SnSSe (space group Cm) was studied in DFT (LDA), where its electron effective mass equals 0.35 m0. Ca$_{2}$HgH$_{6}$ (space group I4/mmm) was studied in DFT-PBEsol, where its E$_{f}$ equals -0.24 eV atom⁻¹. hafnium oxysulfide (space group P2$_{1}$3) was studied in DFT (LDA), where its lowest q = 0 optical phonon frequency ν$_{opt}$ (minus sign if imaginary) equals 108.5 cm-1. ordered Ni$_{2}$Ge$_{0.5}$Si$_{0.5}$ (space group P$\bar{6}$m2) (at 3 gigapascals) was studied in DFT-PBE, where its N(E) within ~0.2 eV of E$_{F}$ equals 0.594 states/eV per atom. Within PBE+D3(BJ), SnO2 (space group P3221) is found to have a calculated E$_{g}$ (direct) of 1.904 eV. Measurements on SnO2 (P42/mnm) find a band gap of 3.6 eV (300 K, optical). Nb$_{7}$Co$_{6}$ mu phase was studied in DFT-r2SCAN, where its N(E) within ~0.4 eV of E$_{F}$ equals 1.029 states/eV per atom. Within DFT-r2SCAN, In3Ga2P2As3 (space group R3m) (+0.5% biaxial strain in the (0001) plane) is found to have a unit cell dimension a of 4.155 Å, a c-axis lattice parameter of 50.77 Å, a calculated density of 5.059 g/cm³, an average nearest-neighbor distance ⟨d$_{NN}$⟩ of 2.501 Å, a shortest Ga–neighbor distance in the first coordination shell of 2.445 Å and a distance from Ga to its farthest first-shell neighbor of 2.518 Å. ordered PbHf$_{0.5}$Ti$_{0.5}$O$_{3}$ (space group P4mm) was studied in DFT-PBEsol, where its unit cell dimension a equals 5.631 Å, its c-axis lattice parameter equals 4.188 Å, its calculated density equals 9.214 g/cm³, its average nearest-neighbor distance ⟨d$_{NN}$⟩ equals 2.044 Å, its shortest Pb–neighbor distance in the first coordination shell equals 2.537 Å and its distance from Pb to its farthest first-shell neighbor equals 2.859 Å. AgIn (space group P4/mmm) (+3.6% biaxial strain in the (001) plane) was studied in PET-OMat-S (machine-learned potential), where its cell volume per atom equals 21.8 Å^3/atom. PbGeO$_{2}$ (space group Cm) (fixed SnGeO$_{2}$ cell) was studied in DFT (LDA), where its electron effective mass equals 0.35 m0. Zn5Se4Te (space group I-4m2) was studied in mBJ (remark: doubtful), where its reciprocal of the direction-averaged inverse hole effective mass equals 0.450 m0. Within DFT-PBEsol, ordered AlAs$_{0.25}$Sb$_{0.75}$ (space group R3m) is found to have an E$_{f}$ of -0.16 eV atom⁻¹.